Calculated properties

Fe2B (I4/mcm) (spins ferromagnetic) was studied in LDA, where its average volume per atom equals 8.2 Å³ per atom. As measured, Fe2B (I4/mcm) has a volume of 9.24 Å³/atom (diffraction).